According to PBEsol, As1 Au1 Be1 in P6₃mc, No. 186 has a lowest Γ-point phonon frequency excluding acoustic modes (imaginary reported as negative) of 44.94 cm⁻¹.
At the SG4 level, L12 Pd₃Sn in Pm3̄m, No. 221 (+1.5% equibiaxial strain in (111)) shows a lowest Γ-point phonon frequency excluding acoustic modes (imaginary reported as negative) of 108.4 cm⁻¹.
At the PET-OMat-S+D3(BJ) (machine-learned potential) level, K2 Se4 Tl1 V1 in I4̄2m, No. 121 (+2% axial strain along [001] at fixed cross-section) shows a lowest Γ-point phonon frequency excluding acoustic modes (imaginary reported as negative) of 38.82 cm⁻¹.
At the r2SCAN level, Ca4 Fe1 N2 Ni1 Pt2 in I4/mmm, No. 139 shows a lowest Γ-point phonon frequency excluding acoustic modes (imaginary reported as negative) of 37.03 cm⁻¹.
At the PBEsol level, KInS in P21/m (+1% biaxial strain in the (001) plane) shows a lowest Γ-point phonon frequency excluding acoustic modes (imaginary reported as negative) of 50.97 cm⁻¹.
According to PBEsol, VF3 in Pm-3m has a lowest Γ-point phonon frequency excluding acoustic modes (imaginary reported as negative) of 181.4 cm⁻¹.
At the PET-OMAD-S (machine-learned potential) level, Bi1 Na1 Te2 Zr2 in R3̄m, No. 166 (pressure: 4.5 GPa) (remark: doubtful: it relaxed to a cell whose proportions differ from the given one's by over 8%) shows a lowest Γ-point phonon frequency excluding acoustic modes (imaginary reported as negative) of 71.27 cm⁻¹.
According to PBEsol, In7P2As5 in R3m has a lowest Γ-point phonon frequency excluding acoustic modes (imaginary reported as negative) of 25.12 cm⁻¹, a mean phonon thermal conductivity κph at a temperature of 300 K of 20.35 W/mK, a basal-plane (⊥ c) lattice thermal conductivity at T = 300 K of 21.14 W/mK, a κph ∥ c at 300 K of 18.79 W/mK and an average lattice thermal conductivity of the isotopically pure crystal at 300 K of 20.39 W/mK.
According to r2SCAN, famatinite Cu₃SbS₄ in I4̄2m, No. 121 has a lowest Γ-point phonon frequency excluding acoustic modes (imaginary reported as negative) of 73.16 cm⁻¹, a mean phonon thermal conductivity κph at a temperature of 300 K of 6.415 W/mK, a basal-plane (⊥ c) lattice thermal conductivity at T = 300 K of 6.698 W/mK, a κph ∥ c at 300 K of 5.849 W/mK and an average lattice thermal conductivity of the isotopically pure crystal at 300 K of 6.461 W/mK. Experimentally, it has a thermal conductivity of 2.7 W/(m K) (300 K) and a thermal conductivity of 2.7 W/(m K) (famatinite, 300 K).
At the MACE-MPA-0 (machine-learned potential) level, Ag4 Ge1 Pd4 in I4/mmm, No. 139 shows a lowest Γ-point phonon frequency excluding acoustic modes (imaginary reported as negative) of 72.34 cm⁻¹.
According to r2SCAN, ordered Zn₀.₅Hg₀.₅S in Pmn2₁, No. 31 (-0.75% equibiaxial strain in (001)) has a lowest Γ-point phonon frequency excluding acoustic modes (imaginary reported as negative) of 10.69 cm⁻¹.
According to PBEsol, Cu1 V2 in Fmmm, No. 69 (in the unit cell of V₂Pd) has a lowest Γ-point phonon frequency excluding acoustic modes (imaginary reported as negative) of 116.5 cm⁻¹, an e-ph coupling constant of 0.584 and an electron MFP at 300 K of 3.737 nm.